First-principles data

| Crystal | Symmetry | System | Functional | Remark | Result | observed |
|---|---|---|---|---|---|---|
| Y4AlSe2 | Cmcm | - | GGA-PBEsol | - | volume 25.5 Å³/atom | - |
| V4W5(010) surface | C2/m | 6.5 Å film | HSE03 | - | calculated band gap 0.00 eV | - |
| CsTlO2(11-20) surface | R-3m | 5.3 Å film | r²SCAN | - | ionization energy 4.30 eV | - |
| Fe2Sb3(10-11) surface | R-3c | 10.4 Å film | AM05 | - | net magnetic moment 0.45 μB/atom | - |
| CaNi3Si2 | P6/mmm | - | LDA | - | density of states within about 0.4 eV of the Fermi level 0.565 states/eV per atom | - |
| SnSi13 | I-4m2 | - | HSE06 | - | calculated widest gap near the Fermi level 0.879 eV; calculated gap between filled and empty levels 0.879 eV | - |
| SrRh6GeAs3 | P-6m2 | phosphorus replacing arsenic (P_{As}), 1 in 9 | PET-MAD-S 1.6 (machine-learned potential) | - | substitution energy -0.43 eV | - |
| HfTiSi2O8 | Immm | (010) surface, 9.4 Å film | r²SCAN | - | electron affinity 6.51 eV | - |
| RuIrO4 | I41md | - | r²SCAN | - | bulk modulus 293 GPa | - |
| Ti2TaNi | P4/mmm | (110) surface, 6.3 Å film | SOGGA | - | work function 4.33 eV | - |
| ZrGeO4 (zirconium germanate) | I41/amd | - | MACE-MPA-0+D3(BJ) (machine-learned potential) | - | bulk modulus 199 GPa | ZrGeO4 (I41/a): bulk modulus = 238 GPa |
| Cd7S5Se2 | I-4m2 | neutral Se interstitial, 28-atom cell | r²SCAN | - | largest shift of a host atom 1.221 Å | - |
| rhombohedral lanthanum cobaltite | - | - | r²SCAN | - | volume 11.0 Å³/atom | LaCoO3 (Pm-3m): volume = 11.15 Å³/atom (diffraction) |
| MgRuNi2C | P4/mmm | Fe substituting for Ru, 1 in 6 | r²SCAN | - | spin polarisation near the Fermi level 8.28 %; net spin moment of the cell 1.384 μB; largest spin moment on one atom 2.203 μB | - |
| SrVNiAs2 | I-4m2 | zinc replacing nickel (Zn_{Ni}), 1 in 5 | PBEsol+DMFT | - | largest lasting moment of a d shell in the paramagnet 1.217 μB; largest instantaneous moment of a d shell 2.234 μB | - |
| YMnNiGe2 | I-4m2 | - | r²SCAN | - | lattice constant a 4.026 Å; lattice constant c 10.44 Å; density 6.822 g/cm³; mean distance to the nearest neighbour 2.569 Å; shortest distance between two atoms 2.435 Å | - |
| CaPtGa2 | Cmcm | (010) surface, 5.0 Å film | HSE06 | - | calculated band gap 0.00 eV | - |
| ScZr2Zn5 | I4/mmm | (100) surface, 4.4 Å film | r²SCAN | - | surface energy 1.54 J/m2 | - |
| Co8N | Fm-3m | - | PBEsol+SOC | - | density of states within about 0.2 eV of the Fermi level 1.131 states/eV per atom; largest spin moment on one atom 1.870 μB; largest orbital moment on one atom, in size 0.094 μB | - |
| MnPt2Se6 | - | sheet | HSE06 | - | electron affinity 4.99 eV | - |
| LaTiNbO6 | C2 | sulfur replacing oxygen (S_{O}) (site 2 of 6), 1 in 24 | r²SCAN | doubtful: the cells may differ in a second way, such as a distortion that only some of them made, so their differences needn't come from the stated change | substitution energy 3.30 eV | - |
| RbIrPoO6 | P312 | - | r²SCAN | doubtful | shortest distance between two atoms 1.929 Å | - |
| RbNdO2 | R-3m | - | PBEsol+SOC | - | density of states within about 0.2 eV of the Fermi level 1.174 states/eV per atom; largest spin moment on one atom 2.801 μB; largest orbital moment on one atom, in size 1.630 μB | - |
| Y3IrPd2Al3 | P-62m | - | r2SCAN+SOC | - | calculated band gap 0.00 eV | - |